compound; symmetry; functional; Voigt-Reuss-Hill Poisson ratio ν_VRH; longitudinal acoustic velocity (polycrystalline average) [km s⁻¹]; speed of sound (shear waves, polycrystal) [km s⁻¹]; Debye temperature (elastic) [K]; lab value
NbFeSb; F-43m; r2SCAN; 0.288; 5.874; 3.205; 411.3; Debye temperature = 375 K (polycrystal, calorimetric, C/T vs T² fit below 11 K)
B1 PbS; -; AM05; 0.264; 3.673; 2.082; 233.1; Poisson's ratio = 0.27 (295 K, Voigt-Reuss-Hill average of measured elastic constants), longitudinal speed of sound = 3450 m/s, or 3.45 km/s (300 K, ultrasonic pulse-echo), transverse speed of sound = 1.9 km/s (300 K, ultrasonic pulse-echo), Debye temperature = 227 K (cubic, single crystal)